With PBEsol, we obtain for tetragonal FeMnNi$_{6}$ (P4/mmm) a formation enthalpy of -0.10 eV per atom.
With PET-MAD-S 1.6 (machine-learned potential), we obtain for tetragonal Al$_{2}$GaInN$_{4}$ (P$\bar{4}$m2) a cell volume per atom of 11.8 Å3/atom.
With PET-OMAD-S (machine-learned potential), we obtain for trigonal BInN$_{2}$ (P3m1) (remark: doubtful: the cell is unstable against strain in DFT) an elastic stiffness coefficient c$_{11}$ of 104.5 GPa, an elastic stiffness coefficient c$_{12}$ of 244.0 GPa, an elastic stiffness coefficient c$_{13}$ of 110.1 GPa, an elastic stiffness coefficient c$_{33}$ of 546.0 GPa and an elastic stiffness coefficient c$_{44}$ of 62.23 GPa.
With PET-OMat-S (machine-learned potential), we obtain for Pt2GaBi (Pmmn) (remark: without LO-TO splitting) a highest-frequency Γ mode without LO–TO splitting of 194 cm^-1.
With PET-OMAD-S+D3(BJ) (machine-learned potential), we obtain for tetragonal O$_{5}$Ta$_{2}$ (I4/mmm) (at 5 GPa) a cell volume per atom of 18.1 Å3/atom. Measurements on O5Ta2 (Pmmm) at ambient pressure find a volume of 12.73 Å³/atom (diffraction).
Calculations on tetragonal BaCuFTe (P4/nmm) with LDA yield a cell volume per atom of 21.2 Å3/atom.
Calculations on trigonal S$_{2}$V (P$\bar{3}$m1) with LDA yield a density of states within about 0.2 eV of the Fermi energy of 0.686 states/eV per atom and a Fermi-surface average of v$_{F}$ of 3.421 10⁵ m/s.
With PBE, we obtain for cubic BSb (F$\bar{4}$3m) a Hill-averaged Poisson ratio of 0.168, an estimated Vickers hardness (empirical correlation) of 12.65 GPa, a polycrystalline longitudinal elastic wave velocity v$_{l}$ of 5.926 km/s, a polycrystalline shear wave velocity of 3.743 km/s and a Debye temperature (elastic) of 464.4 K.